Calculated properties

* A15 IrTi3: DFT-LDA volume 14.8 Å³/atom; vs experiment: volume 15.71 Å³/atom (diffraction)